MS2 predicts that Li3AlH6 (space group R-3) (+2% uniaxial strain along [0001]) has a volume of 8.6 Å³/atom. Measurements on unstrained Li3AlH6 (R-3) find a volume of 8.94 Å³/atom (diffraction).